Computed values

LDA gives monoclinic Al$_2$GeSiO$_7$ (space group Cm) a theoretical band gap E$_g$ of 3.65 eV.
PBEsol predicts that orthorhombic Ga$_4$As$_3$Bi (space group Pmm2) (at 6 GPa) has a theoretical band gap E$_g$ of 0.00 eV.
rev-vdW-DF2 predicts that tetragonal Fe$_3$CoTe$_4$ (space group P$\bar{4}$m2) (-3% biaxial strain in the (001) plane) has a theoretical band gap E$_g$ of 0.00 eV.
As measured, W0.5Mo0.5S2 (alloy, P63/mmc) at ambient pressure has a band gap of 1.4 eV (photoluminescence at ambient conditions). PBE+D3(BJ) predicts that orthorhombic ordered W$_{0.5}$Mo$_{0.5}$S$_2$ (space group Pmma) (at 1 GPa) has a theoretical band gap E$_g$ of 0.69 eV.
PBE gives PdAu7 (space group Cmmm) (-1% uniaxial strain along [100]) a theoretical band gap E$_g$ of 0.00 eV.
As measured, YNbO4 (monoclinic fergusonite, C2/c) has a band gap of 4.55 eV (powder, UV-vis diffuse reflectance). HSE06 gives orthorhombic YNbO$_4$ (space group Cmmm) a theoretical band gap E$_g$ of 3.72 eV.
HSE06 predicts that cubic Na$_3$YF$_6$ (space group Fm$\bar{3}$m) has a theoretical band gap E$_g$ of 7.33 eV.
In experiments on PtO2 (P-3m1), the band gap is 1.3 eV (film, optical). GW (G0W0@PBEsol) predicts that CaCl2-type PtO$_2$ (+2.4% biaxial strain in the (001) plane) has a theoretical band gap E$_g$ of 1.00 eV.
PBE gives Sc2GaAlO6 (space group Cm) (on the lattice of In2GaAlO6) a theoretical band gap E$_g$ of 2.89 eV.
Measurements on unstrained Pb2MoO5 (C2/m) find a band gap of 4.25 eV (single crystal, optical absorption edge). HSE06@PBE predicts that monoclinic Pb$_2$MoO$_5$ (space group C2/m) (+2% uniaxial strain along [010], other dimensions held) has a theoretical band gap E$_g$ of 4.07 eV.
PBE+D3(BJ) predicts that orthorhombic Ag$_2$Bi$_2$SO$_3$ (space group Imm2) has a theoretical band gap E$_g$ of 0.37 eV.
PBE predicts that rhombohedral InGaNAs (space group R3m) (+2.4% biaxial strain in the (0001) plane) has a theoretical band gap E$_g$ of 0.00 eV.
PBE predicts that In2GaSbAs2 (space group P3m1) (+1.6% uniaxial strain along [0001]) has a theoretical band gap E$_g$ of 0.00 eV.
In experiments on Mo3Pt (Pm-3n), the band gap is 0 eV (A15, a metal, no gap). SCAN predicts that A15 Mo$_3$Pt (space group Pm$\bar{3}$n) has a theoretical band gap E$_g$ of 0.00 eV.
revPBE predicts that monoclinic NbWV$_2$O$_8$ (space group P2/m) (+2% uniaxial strain along [100]) has a theoretical band gap E$_g$ of 0.00 eV.
Experimentally, AlP (cubic, F-43m) has a band gap of 2.42 eV. PBEsol predicts that wurtzite AlP (space group P63mc) has a theoretical band gap E$_g$ of 1.83 eV.
Measurements on CuInSe0.5S1.5 (alloy, I-42d) find a band gap of 1.33 eV (film, 295 K, optical transmission). PBE predicts that monoclinic Cu$_2$In$_2$S$_3$Se (space group C2) (remark: doubtful: the gap is so narrow that the bands may be crossed or inverted) has a theoretical band gap E$_g$ of 0.05 eV.
In the lab, unstrained TiO2 (brookite, Pbca) shows a band gap of 3.2 eV (direct). LAK gives brookite (TiO$_2$) (+0.5% biaxial strain in the (001) plane) a theoretical band gap E$_g$ of 2.94 eV.
HSE06 gives cubic KNbO$_3$ (space group Pm$\bar{3}$m) (+1% biaxial strain in the (001) plane) a theoretical band gap E$_g$ of 2.68 eV.
Measurements on PtMn (P4/mmm) at ambient pressure find a band gap of 0 eV (metallic, no gap). PBEsol predicts that B2 PtMn (space group Pm$\bar{3}$m) (at 10 GPa) has a theoretical band gap E$_g$ of 0.00 eV.
mBJ predicts that tetragonal In$_2$ScAlN$_4$ (space group I$\bar{4}$2m) (on the lattice of In2GaAlN4) has a theoretical band gap E$_g$ of 2.70 eV.
HSE06 gives monoclinic WPbSi$_2$O$_8$ (space group Pm) a theoretical band gap E$_g$ of 1.49 eV.
r2SCAN predicts that orthorhombic ZrSiCSn (space group Pmm2) has a theoretical band gap E$_g$ of 0.00 eV.
When unstrained As2Se3 (amorphous) is measured, the optical gap is 1.8 eV (300 K, optical absorption). PBE+D3(BJ) gives monoclinic As$_2$Se$_3$ (space group C2/m) (-1% uniaxial strain along [001]) (remark: doubtful: the k-points may have missed a band edge, or a crossing of bands) a theoretical band gap E$_g$ of 0.51 eV.